Cs4Mn2PdF12 (I41/amd): calculated and measured properties

Volume: calculated: r²SCAN+U 18.53 Å³/atom | experiment: 18.65 Å³/atom (diffraction)